Calculated properties

| Compound | Symmetry | Case | Functional | Computed bandgap energy [eV] | expt. |
|---|---|---|---|---|---|
| CdSnSe$_2$ | C2/m | - | r²SCAN | 0.00 | - |
| Mg$_2$CuAlSe$_4$ | I-42m | -3% biaxial strain in the (100) plane | GGA-PBEsol | 1.42 | - |
| Ba$_4$BiAs$_3$O$_{10}$ | P1 | - | r²SCAN | 2.67 | - |
| orthorhombic barium disilicide | Pnma | -2% uniaxial strain along [010] | CAM-B3LYP | 4.18 | unstrained BaSi2 (Pnma): band gap = 1.24 eV (diffuse reflectance) |